| crystal | symmetry | system | functional | remark | result | experiment |
|---|---|---|---|---|---|---|
| BN | #187 | +2% biaxial strain in the (0001) plane, other dimensions held | rev-vdW-DF2 | doubtful: the result may have an error that comes from the set-up or the analysis | conduction-band effective mass 0.89 m₀ | - |
| Ba3MoNi2O9 | #194 | - | r²SCAN | - | magnetization M 0.13 μ_B/atom | - |
| B2NP | #160 | +2.4% uniaxial strain along [0001], other dimensions held | PET-MAD-S 1.6 (machine-learned potential) | - | lowest optical-branch frequency at the BZ center (negative for an imaginary mode) 313.4 1/cm | - |
| Si5Ge3 | P-43m | -1.5% uniaxial strain along [110] | SevenNet-0 (machine-learned potential) | - | E_strained − E_unstrained 1.467 meV atom⁻¹; tension-positive uniaxial stress -1.458 GPa | - |
| Al2AsSb | P3m1 | - | WC | without LO-TO splitting | highest-frequency Γ mode without LO–TO splitting 356 1/cm | - |
| CaZrO3 | Cm | -2.4% biaxial strain in the (010) plane, other dimensions held | GGA-PBE | - | calculated electronic band gap 3.08 eV | - |
| CGePbSn | #115 | -2.4% biaxial strain in the (001) plane, other dimensions held | GGA-PBE | - | ⟨σ_∥⟩ (tension positive) -3.557 GPa | - |
| CoNi3Si8 | #221 | - | SevenNet-0 (machine-learned potential) | - | mean atomic volume 13.2 Å3/atom | - |
| WReS4 | - | sheet, +1% uniaxial strain along a shortest lattice vector | MACE-MPA-0 (machine-learned potential) | - | E_strained − E_unstrained 0.873 meV atom⁻¹; uniaxial stress (tension positive) 0.928 N/m | - |
| B2 ErZn | Pm-3m | +2% uniaxial strain along [110], other dimensions held | PET-OMat-S (machine-learned potential) | - | E_strained − E_unstrained 2.881 meV atom⁻¹; tension-positive uniaxial stress 2.059 GPa | - |
| MoSSe3Ti | #156 | - | GFN1-xTB (tight binding) | doubtful: it relaxed to a cell whose proportions differ from the given one's by over 8%; without LO-TO splitting | highest-frequency Γ mode without LO–TO splitting 349 1/cm | - |
| TaTe8W | #89 | - | GGA-PBE | - | density of states within about 0.2 eV of the Fermi energy 0.381 states/eV per atom | - |
| L12 Pt3Ti | #221 | - | GGA-PBE | - | mean atomic volume 15.4 Å3/atom | volume = 14.80 Å³/atom (diffraction) |
| In3AlN4 | R3m | - | GGA-PBEsol | - | ρ_calc 6.244 g/cm3; average distance from each atom to its closest neighbor 2.051 Å; cell length a 3.415 Å; unit cell dimension c 33.77 Å; mean distance between the nitrogen site and the 4 closest atoms 2.100 Å | - |
| FePI | Pmn21 | - | HSE | - | calculated electronic band gap 1.26 eV | - |
| 4H-Ge | #194 | -4.5% biaxial strain in the (0001) plane | GGA-PBE | - | mean atomic volume 22.2 Å3/atom | unstrained Ge (Fd-3m): volume = 22.63 Å³/atom (298 K, diffraction) |
| BaCaZr2O6 | I-42m | - | rigid-ion Morse (force field) | - | lowest optical-branch frequency at the BZ center (negative for an imaginary mode) -75.34 1/cm | - |
| orthorhombic-I HfO2 | Pbca | - | MACE-MPA-0+D3(BJ) (machine-learned potential) | - | mean atomic volume 11.6 Å3/atom | volume = 11.04 Å³/atom (diffraction) |
| MgPb | #187 | - | GGA-PBEsol | - | mean atomic volume 25.8 Å3/atom | - |
| BaGaLiP2 | #119 | - | GGA-PBEsol | - | direction-averaged hole mass m_h (harmonic mean) 0.254 m₀ | - |
| Al2As3Ga2Sb | #6 | - | PET-OMAD-S (machine-learned potential) | - | shear modulus (VRH average) 34.55 GPa; Hill-averaged Young's modulus 87.18 GPa | - |
| CLi | #71 | +1% biaxial strain in the (010) plane | HSE06@PBE | - | calculated electronic band gap 4.60 eV | - |
| Sn2GePb | P3m1 | - | GGA-PBEsol | - | mean atomic volume 32.9 Å3/atom | - |
| Fe5Ni3 | #65 | +2.4% biaxial strain in the (100) plane | SevenNet-l3i5 (machine-learned potential) | - | mean atomic volume 11.7 Å3/atom | - |
| MgO4Zn3 | #38 | - | PET-OMat-S (machine-learned potential) | - | mean atomic volume 12.3 Å3/atom | - |
| ClHgI | #115 | +3% shear strain between [100] and [001] | GW (G0W0@PBE) | - | calculated smallest valence-to-conduction band gap at the same k-point 1.485 eV | - |
| GeO8Si3 | #160 | - | AM05 | - | calculated smallest valence-to-conduction band gap at the same k-point 4.607 eV | - |
| Ge8SSe7 | Pm | - | GGA-PBE | - | conduction-band effective mass 0.22 m₀ | - |
| rocksalt CeS | - | on the lattice of LaS | GGA-PBEsol | - | Fermi-surface average of v_F 1.119 10⁵ m/s; shear modulus (VRH average) 43.33 GPa; Hill-averaged Young's modulus 101.0 GPa; elastic modulus C11 155.1 GPa; elastic modulus C12 -2.16 GPa; elastic modulus C44 28.41 GPa | - |
| C2NbTa | #6 | - | r²SCAN | - | ΔH_f -0.22 eV/atom | - |
| AlB5N6 | #156 | -1% uniaxial strain along [1-100] | GGA-PBE | - | mean atomic volume 6.7 Å3/atom | - |
| S3SbSc | - | freestanding sheet | GGA-PBE | - | ΔH_f -1.04 eV/atom | - |